Calculated properties

| formula | symmetry | case | functional | calculated E_gap [eV] | expt. |
|---|---|---|---|---|---|
| vacancy-ordered double perovskite Cs2TeBr6 | - | r2SCAN+rVV10 optimized structure | PBE0 | 3.15 | optical gap 2.68 eV (powder, UV-visible absorption) |
| B1 NaF | - | using the r²SCAN-relaxed structure | DD-r2SCANH | 13.16 | band gap 11.5 eV |
| cubic ZrCaO3 | Pm-3m | - | HSE06 hybrid DFT | 4.90 | - |
| half-Heusler TiPtSn | F-43m | - | vdW-DF2 | 0.70 | - |